{"compound": "Ga3InP4", "space_group": "P3m1", "method": "r2SCAN+rVV10", "lattice constant a [angstrom]": 3.905, "c-axis length [angstrom]": 12.94, "density ρ [g/cm3]": 4.352, "mean NN distance [angstrom]": 2.376, "shortest In nearest-neighbour distance [angstrom]": 2.471, "longest In bond length in the first coordination shell [angstrom]": 2.540}
{"compound": "AgAs6CuSi4", "space_group": "Cm", "system": "constrained to the CuAgSi4P6 lattice", "method": "HSE06 hybrid DFT", "remark": "doubtful: a control may not isolate what it is meant to, or may not be quite as described", "calculated band gap [eV]": 0.55}
{"compound": "Au4Ga", "space_group": "I-42m", "method": "GGA-PBEsol", "DOS within ~0.2 eV of E_F [states/eV per atom]": 0.391}
{"compound": "Ag3CdLaSi2", "space_group": "Amm2", "method": "SevenNet-l3i5 (machine-learned potential)", "G_Hill [GPa]": 22.92, "Young's modulus (Voigt–Reuss–Hill average) [GPa]": 63.22, "ν_VRH": 0.379, "polycrystalline longitudinal elastic wave velocity v_l [km s⁻¹]": 3.970, "S-wave velocity of the polycrystalline material [km s⁻¹]": 1.751, "Debye temperature derived from elastic moduli [K]": 216.7}
{"compound": "rocksalt SZn", "system": "R-3m symmetry prior to optimization", "method": "CHGNet 0.3.0 (machine-learned potential)", "mean atomic volume [Å^3/atom]": 16.7, "expt.": "SZn (4-layer polytype, P63mc): volume = 19.81 Å³/atom (diffraction)"}
{"compound": "Ge2O6Zr", "space_group": "P-31m", "method": "rigid-ion Morse (force field)", "mean atomic volume [Å^3/atom]": 10.4}
{"compound": "AuRh", "space_group": "I41/amd", "method": "GGA-PBEsol", "magnetic moment per atom [μB/atom]": 0.44}
{"compound": "Ba7Bi2GaO2", "space_group": "I4/mmm", "method": "GGA-PBEsol", "mean atomic volume [Å^3/atom]": 33.6}
{"compound": "LaTiAgN", "space_group": "Cmcm", "method": "SevenNet-l3i5 (machine-learned potential)", "enthalpy of formation [eV per atom]": -0.91}
{"compound": "GaInO3", "space_group": "P61", "system": "uniaxially strained by -1% along [0001]", "method": "HSEsol", "calculated band gap [eV]": 3.55, "expt.": "unstrained GaInO3 (β-Ga2O3 type, C2/m): band gap = 3.3 eV (approximate)"}
{"compound": "HfO6Pb2Sr", "space_group": "F-43m", "method": "MACE-MPA-0 (machine-learned potential)", "remark": "without LO-TO splitting", "top zone-centre optical mode [cm-1]": 763}
{"compound": "Tl5Br4I", "space_group": "C2/m", "system": "+3% biaxial strain in the (001) plane", "method": "r2SCAN meta-GGA", "mean atomic volume [Å^3/atom]": 39.2}
{"compound": "Au2Ni3Zn3", "space_group": "P-4m2", "method": "r2SCAN meta-GGA", "DOS within ~0.2 eV of E_F [states/eV per atom]": 0.371}
{"compound": "PuRu2Si2", "space_group": "Fmmm", "system": "+3.6% biaxial strain in the (001) plane", "method": "PET-OMat-S (machine-learned potential)", "remark": "not the ground state", "mean atomic volume [Å^3/atom]": 17.6}
{"compound": "Cu2MgO6Zn3", "space_group": "P31m", "method": "GGA-PBEsol", "calculated band gap [eV]": 0.00}
{"compound": "Ag2As2CuFr3", "space_group": "C2/m", "method": "PET-MAD-S 1.6 (machine-learned potential)", "mean atomic volume [Å^3/atom]": 33.7}